Calculated properties

PBE+D3 run on Ge3N4, (0001) film, about 8 Å thick, with Sb for the outermost N finished: calculated energy band gap = 0.72 eV
revPBE+D3(BJ) run on tetragonal Ge1 O4 Si1 [P-421m] finished: calculated energy band gap = 3.05 eV
HSE run on hexagonal lanthanum(III) chloride, (0001) surface, 6.6 Å slab finished: calculated energy band gap = 5.34 eV [measured: bulk LaCl3 (P63/m): band gap 7.0 eV]
HSE06@PBE run on trigonal Ga2 S1 Se1 [P-3m1], atomically thin sheet, N = 4 layers finished: calculated energy band gap = 2.23 eV
LDA (VWN) run on cubic Al1 Ga3 N4 [P-43m] finished: calculated energy band gap = 2.38 eV [measured: Al0.25Ga0.75N (alloy): optical gap 4.2 eV (film, nanostructure, 10 K, approximate absorption edge, waveguide layer in GaN quantum dot heterostructure, photoluminescence excitation)]
GGA-PBEsol run on Au3 In1, thin film exposing the (100) face, thickness ≈ 7 Å, Cd substituted for the outermost Au finished: calculated energy band gap = 0.00 eV
HSE06@PBE run on indium(II) sulfide, atomically thin sheet finished: calculated energy band gap = 2.82 eV
PBE0@PBE run on GeSi5 [Imm2], (100) surface, 5.8 Å film, hydrogen-capped finished: calculated energy band gap = 2.86 eV